First-principles data

HSE06 gives As7 B1 Ga5 In1 (R3m) (-1.5% uniaxial strain along [0001]) a calculated Eg (direct) of 0.155 eV, an E(ε) − E(0) of 2.534 meV per atom and an applied uniaxial stress (σ > 0 for tension) of -2.377 GPa.

r2SCAN gives Zr8AgAuIn2 (C2/m) (+3% biaxial strain in the (001) plane) a lattice parameter a of 8.957 Å, a lattice constant b of 8.978 Å, a lattice parameter c of 6.939 Å, a density of 7.949 g/cc, a mean distance to the closest neighbouring atom of 3.100 Å and a shortest Zr nearest-neighbour distance of 3.090 Å.

r2SCAN gives Fe2 Si1 (P-3m1) (+1% biaxial strain in the (0001) plane) (remark: doubtful; without LO-TO splitting) a highest phonon wavenumber at q = 0 (without LO–TO splitting) of 369 cm-1.

optB88-vdW gives MgO2 (Pa-3) (-1.5% biaxial strain in the (001) plane) (remark: without LO-TO splitting) a highest phonon wavenumber at q = 0 (without LO–TO splitting) of 863 cm-1.

PBEsol predicts that Cd1 Ge1 In2 N4 (I-42m) has a minimum optical phonon frequency ω_min at the Γ point (imaginary modes negative) of 112.5 cm-1.

rMS-RPBEl predicts that In1 Mg1 Zn1 (F-43m) has a V/N of 22.2 Å^3/atom.

SevenNet-0 (machine-learned potential) predicts that Al3 Ga2 Ta6 Zn1 (C2) has a VRH shear modulus G of 33.43 GPa, an E_VRH of 93.05 GPa, a maximum zone-centre vibrational frequency of the computational cell of 352.1 cm-1, a Poisson's ratio (Hill) of 0.392, a vL (polycrystal) of 4.056 km/s and a transverse sound velocity vt of the polycrystalline aggregate of 1.711 km/s.

SevenNet-l3i5 (machine-learned potential) gives In2 Si1 (I4/mcm) (on the lattice of In2Al) (remark: doubtful: it relaxed to a cell whose proportions differ from the given one's by over 8%) a minimum optical phonon frequency ω_min at the Γ point (imaginary modes negative) of -133.6 cm-1.

PBEsol predicts that L-Mg2NF (+1% biaxial strain in the (110) plane) (remark: without LO-TO splitting) has a highest phonon wavenumber at q = 0 (without LO–TO splitting) of 554 cm-1.

MACE-MPA-0 (machine-learned potential) predicts that Ba2 Cu3 Ga1 (Pmm2) (remark: without LO-TO splitting) has a highest phonon wavenumber at q = 0 (without LO–TO splitting) of 154 cm-1.

PBEsol gives Cd3 Mg1 O4 (Cmmm) a ΔHf of -1.46 eV atom⁻¹.

r2SCAN predicts that AlSb (F-43m) (+1.5% biaxial strain in the (110) plane) (remark: without LO-TO splitting) has a highest phonon wavenumber at q = 0 (without LO–TO splitting) of 309 cm-1. In experiments on unstrained AlSb (F-43m), the highest zone-centre phonon is 319 cm⁻¹ (infrared reststrahlen reflectivity).

PET-OMat-S (machine-learned potential) gives Ga2Al3P3As2 (Imm2) a bulk modulus K of 73 GPa.

HSE12s predicts that L12 Mn3Ge (Pm-3m) (remark: doubtful; without LO-TO splitting) has a highest phonon wavenumber at q = 0 (without LO–TO splitting) of 219 cm-1.

r2SCAN gives N3 V1 Zn2 (Cmc21) a calculated Eg (direct) of 1.631 eV. When N3 V1 Zn2 (alloy, P63mc) is measured, the band gap is 2.15 eV (film, optical transmittance edge).

MACE-MPA-0 (machine-learned potential) predicts that HfNb2Ti3N6 (P312) has a minimum optical phonon frequency ω_min at the Γ point (imaginary modes negative) of 119.9 cm-1.